PBE+D3 gives BaSnO₂S (P4/mmm, tetragonal) a formation energy per atom of -1.6 eV per atom.
GGA-PBEsol predicts that ScAgTi₂O₆ (I4̄2m, tetragonal) has a formation energy per atom of -2.7 eV per atom.
SevenNet-l3i5 (machine-learned potential) predicts that calcium hydride fluoride (F4̄3m, cubic) has a formation energy per atom of -2.2 eV per atom.
revPBE gives CsCuF₂ (R3̄m, rhombohedral) a formation energy per atom of -1.7 eV per atom.
rev-vdW-DF2 gives Au₆SnSb (Pmm2, orthorhombic) a formation energy per atom of 0.0 eV per atom.
GGA-PBE predicts that wurtzite zinc(II) selenide (P6₃mc, hexagonal) has a formation energy per atom of -0.7 eV per atom. In experiments on ZnSe (zincblende, F-43m), the formation enthalpy is -163.2 kJ/mol (300 K).
r²SCAN predicts that LaZrNO₂ (Pmma, orthorhombic) has a formation energy per atom of -3.0 eV per atom.
PET-OMat-S (machine-learned potential) predicts that SnZn₂Sb₂Te₆ (R3m, rhombohedral) (remark: doubtful: it includes the strain energy of another functional's geometry) has a formation energy per atom of -0.2 eV per atom.
PET-OMat-S (machine-learned potential) gives Ga₃Al₃P₅Sb (P3m1, trigonal) a formation energy per atom of -0.4 eV per atom.
PET-OMat-S (machine-learned potential) gives ZrGeCl₆ (P3̄1m, trigonal) (remark: doubtful: it includes the strain energy of another functional's geometry) a formation energy per atom of -1.6 eV per atom.
PET-MAD-S 1.6 (machine-learned potential) gives NaAg₃Al (P6/mmm, hexagonal) a formation energy per atom of 0.0 eV per atom.
DFT-LDA gives Pt3SSe5 (P3m1) (remark: doubtful: it includes the strain energy of another functional's geometry) a formation energy per atom of -0.4 eV per atom.
revTPSS predicts that Nb₆WC₂O₅ (P3m1, trigonal) (remark: doubtful: it includes the strain energy of another functional's geometry) has a formation energy per atom of -1.2 eV per atom.
GGA-PBE gives K₃GaP₂ (C2/c, monoclinic) a formation energy per atom of -0.4 eV per atom.
GGA-PBE gives disilicon dinitride oxide (Cmc2₁, orthorhombic) a formation energy per atom of -1.7 eV per atom. As measured, it has a formation enthalpy of -888 kJ/mol (powder, 298.15 K, Knudsen-cell mass spectrometry).
PET-OMAD-S (machine-learned potential) predicts that InGa₄ScN₆ (Cm, monoclinic) has a formation energy per atom of -0.7 eV per atom.